As measured, NaCuZrS3 (Cmcm) has a = 3.688, b = 12.838, c = 9.726 Å (single crystal, single-crystal X-ray diffraction, on the paper's own axes). According to r2SCAN meta-GGA, NaCuZrS3 (Cmcm) has a cell parameter a of 3.705 Å, a length of lattice vector b of 12.96 Å and a unit-cell edge length c of 9.787 Å. At the PBEsol+D3(BJ) level, BiSeI (P21/m) shows a m_h* (harmonic average over directions) of 1.626 m_e. At the PBEsol+U+D3(BJ) level, a substitutional vanadium impurity at the U site in cubic U3BaK4O12 (Im-3m) (1 in 6) shows a net magnetic moment of the simulation cell (spin only) of 1 Bohr magnetons and a highest spin magnetic moment among all atomic sites of 0.164 Bohr magnetons. According to OFR2, Ba2Sr2Ca3 (R-3m) has an average DOS within approximately ±0.4 eV of the Fermi level of 1.473 states/eV per atom. At the GGA-PBEsol level, a neutral Cu interstitial in monoclinic ZnLaF5 (C2/c) (28-atom cell, from the pure elements) shows an E_form of 3.44 eV. According to LDA (VWN), the (001) face of monoclinic CuAuPd3 (C2/c) (4.5 Å film) (remark: doubtful: it includes the strain energy of another functional's geometry) has a γ_surf of 1.76 J/m2. According to r2SCAN meta-GGA, Ta3Mo (C2/m) has a shortest interatomic distance of 2.743 Å. At the r²SCAN-L level, Te substituting for S in Zr2S (P-3m1) (1 in 9) shows an average DOS within approximately ±0.4 eV of the Fermi level of 0.482 states/eV per atom. At the HSE06 hybrid DFT level, monoclinic Ga2ZnLa2 (C2/m) shows an average DOS within approximately ±0.4 eV of the Fermi level of 0.482 states/eV per atom. According to r2SCAN meta-GGA, As substituting for Al in γ-TiAl (P4/mmm) (4.17% As) has an average DOS within approximately ±0.4 eV of the Fermi level of 0.773 states/eV per atom. At the HSE06 hybrid DFT level, a substitutional Cr impurity at the Co site in cubic Co2Ta (Fd-3m) (1 in 16) (remark: doubtful) shows a net magnetic moment of the simulation cell (spin only) of 33.15 Bohr magnetons and a highest spin magnetic moment among all atomic sites of 2.231 Bohr magnetons. At the GGA-PBEsol level, the (110) face of orthorhombic CoAsO4 (Imma) (4.0 Å film) shows a γ_surf of 0.86 J/m2. At the r2SCAN meta-GGA level, the (110) face of tetragonal IrFe2Zr3 (P4/mmm) (9.0 Å film) shows an avg. NN distance r_NN of 2.717 Å, a slab thickness between the outermost nuclei of 7.055 Å and a shortest interatomic distance of 2.646 Å. According to rMS-RPBEl, a neutral Ca-on-Au antisite (site 4 of 5) in BaCaAu10 (Pmmm) (24-atom cell) has an average DOS within approximately ±0.4 eV of the Fermi level of 0.397 states/eV per atom. According to r2SCAN meta-GGA, a neutral Fe-on-Pd antisite (next to 4 Fe and 8 Pd) in tetragonal Pd7Fe (I4/mmm) (32-atom cell) has an average DOS within approximately ±0.4 eV of the Fermi level of 0.834 states/eV per atom, a spin polarisation of the electronic states near the Fermi level of -32.90 %, a net magnetic moment of the simulation cell (spin only) of 25.44 Bohr magnetons and a highest spin magnetic moment among all atomic sites of 3.565 Bohr magnetons. At the r²SCAN+SOC level, the (10-10) surface of BaPdAg2In4 (R-3m) (6.7 Å film) (remark: doubtful: it includes the strain energy of another functional's geometry) shows a γ_surf of 0.76 J/m2. At the r2SCAN meta-GGA level, monoclinic Sc3Sb2Te (C2/c) shows an average DOS within approximately ±0.4 eV of the Fermi level of 0.442 states/eV per atom. At the PBEsol+DMFT level, a substitutional Nb impurity at the Bi site (site 2 of 2) in trigonal GeBi4Te7 (P-3m1) (1 in 12) shows a maximum long-time d-shell magnetic moment in the paramagnetic phase of 1.912 Bohr magnetons and a maximum equal-time d-shell moment of 2.406 Bohr magnetons. At the rev-vdW-DF2 level, a neutral In interstitial in Sc2RhIn8 (P4/mmm) (33-atom cell) shows an average DOS within approximately ±0.4 eV of the Fermi level of 0.441 states/eV per atom. According to PET-OMat-S (machine-learned potential), trigonal In4Cu5Ni3 (P-3m1) has a lowest ω_opt(Γ) (< 0 if imaginary) of 24.98 cm^-1. At the HSE06 hybrid DFT level, trigonal Zn13Al2Cd9O24 (P3) (far pair) shows a computed highest occupied to lowest unoccupied eigenvalue gap of 0.000 eV. At the r2SCAN meta-GGA level, tetragonal BiHfMg (P4/nmm) shows an average volume per atom of 23.9 A^3/atom. According to vdW-DF, a substitutional Ca impurity at the Sn site in ilmenite-type SnCdO3 (1 in 8) (remark: doubtful: it includes the strain energy of another functional's geometry) has a substitution energy E_sub of 0.03 eV. According to r2SCAN meta-GGA, the (001) face of orthorhombic AlAu2 (Pnma) (8.9 Å film) (remark: doubtful) has a WF of 4.70 eV. According to BEEF-vdW, a substitutional Cr impurity at the vanadium site in cubic VCs2F6 (Fm-3m) (1 in 4) has a net magnetic moment of the simulation cell (spin only) of 5 Bohr magnetons and a highest spin magnetic moment among all atomic sites of 2.412 Bohr magnetons. At the HSE06 hybrid DFT level, a substitutional F impurity at the N site in rhombohedral Al6C3N2 (R-3m) (1 in 8) shows a substitution energy E_sub of 0.15 eV. At the GGA-PBEsol level, a substitutional C impurity at the N site (next to 1 Hf, 4 Nb and 1 Ti) in tetragonal NbTi2HfN4 (P4mm) (1 in 16) (remark: doubtful) shows a substitution energy E_sub of 1.22 eV. According to HSE06 hybrid DFT, a substitutional Cr impurity at the Nb site in WC-type NbN (1 in 18) has a substitution energy E_sub of 3.16 eV. According to GGA-PBEsol, cubic RhLiTlKF6 (F-43m) has an E_form of -2.18 eV atom⁻¹. According to GGA-PBEsol, monoclinic Pt2CoRh6 (C2/m) has an average volume per atom of 13.6 A^3/atom. At the r²SCAN-L level, Au3In3Sn2 (Pmm2) shows an average DOS within approximately ±0.2 eV of the Fermi level of 0.407 states/eV per atom. According to GGA-PBEsol, trigonal Ti4Mg2CN (P-3m1) has an average DOS within approximately ±0.4 eV of the Fermi level of 0.710 states/eV per atom.